Simulation summary

At the DD-RSH-CAM level, VLuYAsO₈ [#119] shows a computed VBM–CBM gap of 6.9 eV.
At the DD-r²SCANH+SOC level, Sc2PbHfO6 [R3] (on the lattice of Sc2PbTiO6) shows a computed VBM–CBM gap of 4.7 eV.
At the v2-sregTM level, Ta2Nb3VC6 [P3m1] shows a computed VBM–CBM gap of 0.0 eV.
According to LDA+SOC, CoIr₂Zr [#12] has a computed VBM–CBM gap of 0.0 eV.
At the TASK level, Zn₂BeMgTe₄ [#160] (-2.4% isotropic strain within the (101̄0) plane) shows a computed VBM–CBM gap of 3.0 eV.
According to MS2, Zn₂Pt₄HfY [#187] has a computed VBM–CBM gap of 0.0 eV.
According to DD-r²SCANH, SnZnSc₂O₆ [#146] has a computed VBM–CBM gap of 5.9 eV.
At the HSE level, Ni₂CoBa₆Ge₃ [#8] shows a computed VBM–CBM gap of 0.0 eV.
At the SOGGA11-X level, Ga₂In₂Se₃Te [#8] (-1% isotropic strain within the (100) plane) shows a computed VBM–CBM gap of 2.9 eV.
According to DD-RSH-CAM, BiSb₃S₄Te₂ [#8] has a computed VBM–CBM gap of 0.9 eV.
At the r²SCAN level, PtAg₅ [#65] (at the lattice parameters of Rh₅Pt) shows a computed VBM–CBM gap of 0.0 eV.
At the WC+SOC level, AgPdLu₂ [#123] shows a computed VBM–CBM gap of 0.0 eV.
At the HSE03 level, AgZr₂Mg₂ [#139] shows a computed VBM–CBM gap of 0.0 eV.
According to HSE, Si₂GeSn [#42] has a computed VBM–CBM gap of 0.4 eV.
At the HSE06+D3 level, ε-InSe [P-6m2] (-2% uniaxial strain along [0001]) shows a computed VBM–CBM gap of 1.1 eV. Experiment gives unstrained InSe (P-6m2) a band gap of 1.31 eV (4 K, near-band-edge photoluminescence peak).
According to N12-SX, SnHfO₄ [#65] (pressure: 6 GPa) has a computed VBM–CBM gap of 4.6 eV.